We ran HSE06 hybrid DFT on rhombohedral Cu2CoLa (space group R3m, No. 160) and found that its average volume per atom is 18.1 Å^3/atom.
When tetragonal AgTbTe2 (space group P-421m, No. 113) is calculated with DFT (PBEsol), the average volume per atom is 28.5 Å^3/atom.
When orthorhombic WMo2TaN4 (space group Amm2, No. 38) is calculated with HSE06 hybrid DFT, the average volume per atom is 10.1 Å^3/atom.
When orthorhombic NiCuAg8 (space group Cmmm, No. 65) (+3% (001) biaxial strain) is calculated with HISS, the average volume per atom is 16.7 Å^3/atom.
We ran r2SCAN+SOC on orthorhombic Nb2Ta2CN (space group Imm2, No. 44) and found that its average volume per atom is 13.8 Å^3/atom.
When PbZrO3 (space group P21/m) (at 16 GPa) is calculated with r2SCAN+rVV10, the average volume per atom is 12.4 Å^3/atom. Experiment gives PbZrO3 (Pbam) at ambient pressure a volume of 14.25 Å³/atom (300 K, diffraction).
When rhombohedral HgPbNa2Cl6 (space group R3, No. 146) (+0.75% uniaxial strain parallel to [1-100]) is calculated with r2SCAN meta-GGA, the average volume per atom is 27.0 Å^3/atom.
We ran r2SCAN meta-GGA on wurtzite BAs (space group P63mc) (-0.5% biaxial strain in the (10-10) plane) and found that its average volume per atom is 13.6 Å^3/atom. Experiment gives unstrained BAs (F-43m) a volume of 13.63 Å³/atom (diffraction).
We ran r2SCAN meta-GGA on KCuI2 (space group I-42d) and found that its average volume per atom is 35.4 Å^3/atom.
When Zn2OS (space group I-42d) is calculated with r2SCAN meta-GGA, the average volume per atom is 15.2 Å^3/atom.
When trigonal Ir6CoFe2 (space group P-31m, No. 162) (+4.5% (0001) biaxial strain) is calculated with TM, the average volume per atom is 14.1 Å^3/atom.
We ran HSEsol on RbCoF6 (space group R-3m) and found that its average volume per atom is 15.3 Å^3/atom.